First-principles data

According to PBEsol, silicon-II has a density of electronic states g(E) within roughly 0.2 eV on either side of the Fermi level of 0.353 states/eV per atom, an avg. Fermi velocity vF of 12.71 10⁵ m/s, a Voigt–Reuss–Hill shear modulus of 51.15 GPa, an E_Hill of 133.8 GPa, a ΔE relative to Cmcm of 94.49 meV/atom and a Voigt-Reuss-Hill Poisson ratio ν_VRH of 0.308. As measured, Si (Fd-3m) has a shear modulus of 65.97 GPa (298 K) and a Young's modulus of 170 GPa (single crystal, LSI chip). As measured, Si (cubic, Fd-3m) has a Poisson's ratio of 0.28.
According to revPBE, Co3PdPt3 (R3) (on the lattice of Co3PdNi3) has a density of electronic states g(E) within roughly 0.2 eV on either side of the Fermi level of 0.931 states/eV per atom, a spin polarisation in the vicinity of the Fermi level of -41.69 % and a largest atomic spin magnetic moment of 1.751 μB.
At the LDA level, FeMnTi2 (P4/mmm, tetragonal) (under biaxial strain of +1.5% in the (001) plane) shows a density of electronic states g(E) within roughly 0.2 eV on either side of the Fermi level of 0.698 states/eV per atom, an avg. Fermi velocity vF of 3.554 10⁵ m/s, a spin polarisation in the vicinity of the Fermi level of -33.55 % and a largest atomic spin magnetic moment of 0.617 μB.
At the PBE level, S2Te2WZr (P-6m2, hexagonal) (under biaxial strain of +1% in the (0001) plane) shows a density of electronic states g(E) within roughly 0.2 eV on either side of the Fermi level of 0.493 states/eV per atom.
At the PBE level, ReSeTe (P-6m2) shows a density of electronic states g(E) within roughly 0.2 eV on either side of the Fermi level of 0.966 states/eV per atom.
At the r2SCAN level, CHfNTi (P4/mmm, tetragonal) ((001) plane strained biaxially by +2.25%, remaining dimensions unchanged) shows a density of electronic states g(E) within roughly 0.2 eV on either side of the Fermi level of 0.291 states/eV per atom, an avg. Fermi velocity vF of 6.824 10⁵ m/s, a strain energy per atom of 22.95 meV/atom and a mean in-plane stress (negative in compression) of 14.36 GPa.
According to r2SCAN, NiAs-type PtSb (under biaxial strain of +1% in the (0001) plane) has a density of electronic states g(E) within roughly 0.2 eV on either side of the Fermi level of 0.432 states/eV per atom, an avg. Fermi velocity vF of 7.936 10⁵ m/s, a strain energy per atom of 2.906 meV/atom and a mean in-plane stress (negative in compression) of 2.045 GPa.
According to LDA, LaNiSi (I41md, tetragonal) has a density of electronic states g(E) within roughly 0.2 eV on either side of the Fermi level of 0.752 states/eV per atom.
At the BLYP level, FeNi (P4/mmm, tetragonal) shows a density of electronic states g(E) within roughly 0.2 eV on either side of the Fermi level of 1.061 states/eV per atom, a spin polarisation in the vicinity of the Fermi level of -52.70 % and a largest atomic spin magnetic moment of 2.410 μB. When FeNi (alloy, Fm-3m) is measured, the ordered moment is 2.6 μB (for Fe, neutron diffuse scattering).
At the r2SCAN level, Cl2NbP2Sb (P-6m2, hexagonal) shows a density of electronic states g(E) within roughly 0.2 eV on either side of the Fermi level of 0.448 states/eV per atom.
At the LDA level, Ti2Ga2SnGe (P4mm) (+1% uniaxial strain along [110]) shows a density of electronic states g(E) within roughly 0.2 eV on either side of the Fermi level of 0.673 states/eV per atom.
According to revPBE+D3(BJ), BiTl (Pm-3m, cubic) has a density of electronic states g(E) within roughly 0.2 eV on either side of the Fermi level of 0.552 states/eV per atom and an avg. Fermi velocity vF of 11.52 10⁵ m/s.